## trigonal Cu4SSeTe2 in P3m1
r²SCAN results
average volume per atom: 21.5 Å³/atom

## monoclinic Cs2F6FrI3 in C2/m
r²SCAN results
average volume per atom: 27.7 Å³/atom

## LaAgOSe in P4/nmm, -2% uniaxial strain along [001]
r²SCAN results
average volume per atom: 19.9 Å³/atom

## monoclinic Cd2Pb4S3Se3 in C2/m
LDA results
average volume per atom: 24.1 Å³/atom

## TlGaSSe in P63mc
LDA results
average volume per atom: 24.5 Å³/atom

## monoclinic AcLi4Na2P4Sc in C2/m
HSE results
average volume per atom: 18.3 Å³/atom

## CaO
PET-OMAD-S (machine-learned potential) results
average volume per atom: 13.5 Å³/atom
experiment: volume = 13.91 Å³/atom (diffraction)

## rhombohedral Cd5SSeTe3 in R3m
r²SCAN results
average volume per atom: 31.9 Å³/atom

## Rb2NaInI4 in P2/m, +1.5% biaxial strain in the (100) plane
r²SCAN results
average volume per atom: 44.9 Å³/atom

## orthorhombic Bi2O7Sr2 in Imma, -2.4% strain applied along the [001] axis
HSE results
average volume per atom: 14.8 Å³/atom

## orthorhombic GaLu2Ni2 in Immm
GGA-PBEsol results
average volume per atom: 16.9 Å³/atom

## tetragonal CaNi3Sc2 in P4/mmm
r2SCAN+rVV10 results
average volume per atom: 16.7 Å³/atom

## AgLiCdO2 in C2/m
r²SCAN results
average volume per atom: 12.9 Å³/atom

## trigonal Al3As2GaN2 in P3m1
rMS-RPBEl results
average volume per atom: 16.7 Å³/atom

## monoclinic Nb3Ru2V in Pm
r²SCAN results
average volume per atom: 15.8 Å³/atom

## tetragonal AgAlS4Si in I-4
r²SCAN results
average volume per atom: 22.0 Å³/atom

## orthorhombic ordered Zr0.5Ti0.5Si in Amm2
LDA results
average volume per atom: 15.6 Å³/atom

## tetragonal Se4SnZn2 in I-42m
PET-OMat-S (machine-learned potential) results
average volume per atom: 26.8 Å³/atom

## monoclinic CSi in Cm
r²SCAN results
average volume per atom: 10.5 Å³/atom
experiment: CSi (27-layer polytype, R3m): volume = 10.34 Å³/atom (diffraction)

## rhombohedral CoH6Lu in R-3m, biaxially strained by +0.75% in the (0001) plane
GGA-PBEsol results
average volume per atom: 6.8 Å³/atom

## orthorhombic CsGaH2 in Cmcm
r²SCAN results
average volume per atom: 22.5 Å³/atom

## KCdTlCl6 in P312
rev-vdW-DF2 results
average volume per atom: 29.4 Å³/atom

## CoNiGa2 in P4/mmm
OFR2 results
average volume per atom: 11.6 Å³/atom

## tetragonal AsCuNa2S4 in I-42m
PET-OMat-S (machine-learned potential) results
average volume per atom: 23.4 Å³/atom